First-principles data

AgNCO [P21/m]
functional: r2SCAN
theoretical max. energy gap near EF: 3.360 eV
theoretical highest occupied to lowest unoccupied eigenvalue gap: 3.360 eV

tetragonal Ti₂Pd₂GaBi [I4̄2d], (110) facet, 8.6 Å thick film
functional: PET-OMat-S (machine-learned potential)
surface energy σ: 1.27 J/m²

monoclinic Ge₁₀SiC [Cm], v_Ge[0] center (site 8 of 10), cell size N_atoms = 36
functional: AM05
DOS within ~0.4 eV of EF: 0.174 states/eV per atom

triclinic ordered Sn₀.₂₅Ge₀.₅₆₂₅Si₀.₁₈₇₅ [P1], P_Ge center (site 7 of 9), 1 out of 18
functional: N12
remark: doubtful
substitutional energy: 0.15 eV

monoclinic ordered Ta₀.₅Nb₀.₅P [C2]
functional: BEEF-vdW
formation energy: -0.96 eV per atom

monoclinic Pd₁₁In₅ [P2/m], v_Pd[0] center (site 2 of 7), cell size N_atoms = 32
functional: r2SCAN
DOS within ~0.4 eV of EF: 0.355 states/eV per atom

SrCuSF [P4/nmm], (100) surface, 13.6 Å film
functional: HISS
theoretical smallest valence-to-conduction band gap at the same k-point: 3.091 eV
experiment: bulk SrCuSF (P4/nmm): band gap = 3.1 eV

tetragonal YNb₂Pd₉ [P4/mmm]
functional: HISS
DOS within ~0.4 eV of EF: 0.611 states/eV per atom

1T-niobium diselenide, Pb_Nb center, doped with 25% lead
functional: r2SCAN+rVV10
DOS within ~0.4 eV of EF: 0.362 states/eV per atom

triclinic Gd₂Nb₂PO₇ [P1], small pair separation
functional: r2SCAN
theoretical max. energy gap near EF: 1.238 eV
theoretical highest occupied to lowest unoccupied eigenvalue gap: 1.238 eV

B20 nickel monosilicide, Ru_Si center, 1 out of 16
functional: HSE06
DOS within ~0.4 eV of EF: 0.258 states/eV per atom

orthorhombic AuCu₂Zn [Pmm2], (110) facet, 4.3 Å thick film
functional: r2SCAN
remark: doubtful
DOS within ~0.2 eV of EF: 0.323 states/eV per atom

tetragonal Rb₂SrCdAs₂ [P4̄m2], In_Cd center, 1 out of 4
functional: r2SCAN+D3(BJ)
substitutional energy: 0.39 eV

cubic V₆GaNi [Pm3̄]
functional: PBEsol
theoretical band gap: 0.00 eV

monoclinic CaGa₄O₇ [C2/c]
functional: LDA
remark: doubtful: it includes the strain energy of another functional's geometry
formation energy: -2.43 eV per atom

rhombohedral Bi₄As₃ [R3̄m], Mg_Bi center (3-fold site), 1 out of 16
functional: HSE06
remark: doubtful
DOS within ~0.4 eV of EF: 0.421 states/eV per atom